According to vdW-DF-cx, FeMo (Pm-3m) has an elastic stiffness constant C12 of 228.0 GPa, an elastic stiffness constant C44 of 103.7 GPa, a max. atomic spin moment ms of 1.745 μB, a VRH Poisson's ratio of 0.390, a longitudinal wave speed cL in a polycrystal of 5.780 km s⁻¹ and an aggregate shear-wave velocity VS of 2.454 km s⁻¹.

According to PBEsol, CuAu-ordered GaSb0.5As0.5 (under 4 GPa) has a volume per atom of 24 Å3/atom.

At the r2SCAN level, ZnO (F-43m) shows a volume per atom of 12 Å3/atom. In experiments on ZnO (P63mc), the volume is 11.90 Å³/atom (293 K, diffraction).

At the HSE06 level, ordered Hf0.25Zr0.5Ti0.25O2 (I-42m) ((110) in-plane biaxial strain of -3%) shows a calculated band gap of 5.1 eV.

At the PBEsol level, Ga6N5As (P3m1) shows a crystal density of 6.068 g/cm3, a mean nearest-neighbour distance of 1.988 Å, a unit cell dimension a of 3.261 Å, a length of lattice vector c of 16.74 Å and a mean distance d_avg of the 4 nearest atoms from the N site of 1.973 Å.

According to PET-OMAD-S (machine-learned potential), ordered Ga0.25Al0.75N (Cm) ((001) in-plane biaxial strain of -1%) has an E_strain of 2.458 meV/atom and a mean in-plane stress (negative in compression) of -3.743 GPa.

At the LDA level, ordered Zr0.75Ti0.25O2 (Pmm2) shows a calculated band gap of 2.6 eV.

At the SevenNet-l3i5 (machine-learned potential) level, CsLaCl4 (R-3m) shows an elastic stiffness constant C44 of 10.27 GPa.

According to PBE, Ba2ZrTiO6 (P4/mmm) (started as Pmm2) has a formation energy of -3.2 eV per atom.

At the PBE level, SnGe2Te3 (Cm) shows an average electron effective mass of 0.38 m_e.

At the PBE+D3(BJ) level, CdSnAs2 (P-4m2) shows an isotropic shear modulus μ (Hill approximation) of 20.68 GPa, a Young's modulus E in the Hill approximation of 54.79 GPa, an energy relative to the I-42d phase of 24.69 meV/atom, a VRH Poisson's ratio of 0.325, a longitudinal wave speed cL in a polycrystal of 3.798 km s⁻¹ and an aggregate shear-wave velocity VS of 1.935 km s⁻¹. In the lab, CdSnAs2 (I-42d) shows a Young's modulus of 75.3 GPa and a transverse speed of sound of 2.06 km/s.

According to PBE+D4, Cs2Rb2Cl3Br (P4mm) (+1.6% biaxial strain in the (100) plane) has a volume per atom of 36 Å3/atom.

According to rSCAN, ordered WS0.5Se1.5 (P3m1) (remark: doubtful: it includes the strain energy of another functional's geometry) has a formation energy of -0.7 eV per atom.

At the PET-OMAD-S (machine-learned potential) level, C (Ia-3) (remark: without LO-TO splitting) shows a top zone-centre optical mode of 1323 cm-1. As measured, C (diamond, Fd-3m) has a highest zone-centre phonon of 1332 cm⁻¹ (single crystal, Raman).

According to revPBE, K4Cd2CS2 (P4/mmm) (under 1.5 GPa) has a volume per atom of 27 Å3/atom.

According to PBEsol, ScIn2GaO6 (R3) ((10-10) in-plane biaxial strain of +1.5%) has a length of lattice vector c of 14.39 Å, a crystal density of 6.150 g/cm3, a mean nearest-neighbour distance of 2.050 Å, a minimum first-shell coordination distance d_min of Ga of 1.970 Å, a distance from Ga to its farthest first-shell neighbor of 2.117 Å and a (10-10) out-of-plane strain of -1.338 %.

At the PBE level, La2Ni2I (P-6m2) ((11-20) in-plane biaxial strain of -2.25%) shows a volume per atom of 26 Å3/atom.

According to PBEsol, half-Heusler TiPtSn (F-43m) (+1.5% biaxial strain in the (001) plane) has a volume per atom of 20 Å3/atom. As measured, unstrained TiPtSn (F-43m) has a volume of 19.48 Å³/atom (diffraction).

At the LDA level, MoCrC2 (P-3m1) shows a formation energy of 0.0 eV per atom.

According to PBEsol, Cu3AgCl4 (P-43m) has a bulk elastic modulus of 56 GPa.

At the PET-OMat-S (machine-learned potential) level, EuSnN2 (P3m1) shows a bulk elastic modulus of 83 GPa.

According to PBE+D3(BJ), Mo4S5Se3 (P3m1) (+2.4% biaxial strain in the (0001) plane, other dimensions held) has a mean nearest-neighbour distance of 2.451 Å, a minimum first-shell coordination distance d_min of Se of 2.535 Å and a distance from Se to its farthest first-shell neighbor of 2.536 Å.

According to PBE, TaVN2 (P-6m2) has a formation energy of -1.3 eV per atom.

According to PBEsol, In3GaSbAs3 (Pmm2) has a formation energy of -0.2 eV per atom.

At the PBEsol level, Ag2Au (P63/mmc) (under 6 GPa) shows a volume per atom of 16 Å3/atom.

At the PET-MAD-S 1.6 (machine-learned potential) level, a 2D sheet of ordered GeS0.5Se0.5 (under an in-plane biaxial strain of +2%) (remark: doubtful: it relaxed to a cell whose proportions differ from the given one's by over 8%; without LO-TO splitting) shows a top zone-centre optical mode of 337 cm-1.

At the PBEsol level, TiMoRu2 (P4/mmm) (keeping the TiNbRu2 lattice) shows a calculated band gap of 0.0 eV.

At the HSE06@PBE level, alpha-LiH2N (I-4) (-3% biaxial strain in the (110) plane) shows a calculated band gap of 5.0 eV.

At the MS2 level, LiScNb2O6 (P4/mmm) (remark: doubtful: it includes the strain energy of another functional's geometry) shows a formation energy of -2.4 eV per atom.

At the vdW-DF2 level, L12 Ni3Ge (Pm-3m) (remark: without LO-TO splitting) shows a top zone-centre optical mode of 276 cm-1.

At the AM05 level, MoAg (Cmmm) (uniaxial strain ∥ [100]: +1.5%) shows a DOS near EF (about ±0.2 eV) of 0.677 states/eV per atom, an average Fermi velocity of 5.644 10⁵ m/s, an E_strain of 0.623 meV/atom and an applied uniaxial stress (σ > 0 for tension) of 0.618 GPa.

According to r2SCAN, HfSiO4 (Cmmm) has a volume per atom of 10 Å3/atom. In experiments on HfSiO4 (I41/amd), the volume is 10.73 Å³/atom (diffraction).